{"formula": "tetragonal Ag2 Hf1 Li1 Na1 S4", "sg": "P-42m", "xc": "SCAN", "atomic volume [Å³ per atom]": 24.2}
{"formula": "tetragonal Cr1 Cu2 S4", "sg": "P-42m", "case": "-1% biaxial strain in the (001) plane", "xc": "r²SCAN+rVV10", "ε⊥ (normal to the (001) plane) [%]": 0.547}
{"formula": "hexagonal Ba1 C1 Ca1 F2 O3", "sg": "P63/mmc", "xc": "r²SCAN+D4", "lowest optical-branch frequency at the BZ center (negative for an imaginary mode) [cm^-1]": 66.90, "relative permittivity εr (electronic contribution, averaged over directions)": 2.697, "polarization-averaged long-wavelength refractive index": 1.642, "optical birefringence (extraordinary minus ordinary)": -0.090}
{"formula": "TaCu3Al2", "sg": "P4/mmm", "xc": "DFT-HSE06", "remark": "doubtful: it includes the strain energy of another functional's geometry", "enthalpy of formation [eV per atom]": -0.15}
{"formula": "trigonal As2 Li3 Sc1", "sg": "P-3m1", "xc": "DFT-PBEsol", "elastic tensor component C33 [GPa]": 116.5, "elastic tensor component C44 [GPa]": 51.68, "νH": 0.179, "polycrystalline longitudinal elastic wave velocity vl [km s⁻¹]": 5.762, "transverse elastic wave velocity in the polycrystal [km s⁻¹]": 3.602, "Debye temperature from elastic constants [K]": 473.0}
{"formula": "NaCl-type MgSe", "case": "+1.5% biaxial strain in the (110) plane", "xc": "SCAN", "energy difference ΔE with respect to the unstrained lattice [meV atom⁻¹]": 3.936, "average in-plane normal stress (+ tensile, − compressive) [GPa]": 2.100}
{"formula": "ScCo2In", "sg": "Fm-3m", "xc": "PBEsol+DMFT", "long-time d-shell moment in the paramagnet (maximum over sites) [μ_B]": 0.193, "largest unscreened (instantaneous) d-shell local moment [μ_B]": 1.422, "mass enhancement factor": 1.506}
{"formula": "orthorhombic Ge1 Ni1 Ti1", "sg": "Pnma", "case": "-2% uniaxial strain along [010]", "xc": "DFT-PBEsol", "atomic volume [Å³ per atom]": 13.4}
{"formula": "monoclinic As2 Sb1 Sn1", "sg": "Cm", "xc": "PET-OMAD-S (machine-learned potential)", "K0 [GPa]": 52}
{"formula": "trigonal Ge9 Pb1 Sn2", "sg": "P3m1", "xc": "HSEsol+SOC", "calculated band gap [eV]": 0.00}
{"formula": "rhombohedral Al3 As3 Ga4 Sb4", "sg": "R3m", "case": "on the lattice of Ga4Al3P3Sb4", "xc": "DFT-r2SCAN", "average distance from each atom to its closest neighbor [Å]": 2.498, "⟨dNN⟩ (As site, 4-fold coordination) [Å]": 2.484}
{"formula": "SbTaO4", "sg": "I41/a", "xc": "DFT (LDA)", "calculated band gap [eV]": 2.36, "experimental value": "SbTaO4 (Pna21): band gap 3.7 eV (powder, diffuse reflectance)"}
{"formula": "monoclinic Hf1 S10 Ti4", "sg": "C2/m", "xc": "DFT (LDA)", "calculated band gap [eV]": 0.00}
{"formula": "orthorhombic C1 Si1 Sn1", "sg": "Imm2", "xc": "TM", "average DOS within approximately ±0.2 eV of the Fermi level [states/eV per atom]": 0.198}
{"formula": "rhombohedral Al4 Ga1 P1 Sb4", "sg": "R3m", "case": "+1% biaxial strain in the (0001) plane", "xc": "DFT-PBEsol", "atomic volume [Å³ per atom]": 27.6}
{"formula": "HgTe", "sg": "P42/mnm", "case": "+1% biaxial strain in the (001) plane", "xc": "DFT-r2SCAN", "ε⊥ (normal to the (001) plane) [%]": -0.869}